Benchmark for TbRu3B2 (P6/mmm)

Volume
- calculated, r²SCAN: 13.07 Å³/atom
- calculated, PBE: 13.26 Å³/atom
- measured: 13.12 Å³/atom (diffraction)

Lattice constant a
- calculated, PBEsol: 5.446 Å
- measured: 5.485 Å (hexagonal CeCo3B2 type)
- measured: 5.495 Å (hexagonal CeCo3B2 type)

Lattice constant c
- calculated, PBEsol: 2.983 Å
- measured: 3.01 Å (hexagonal CeCo3B2 type)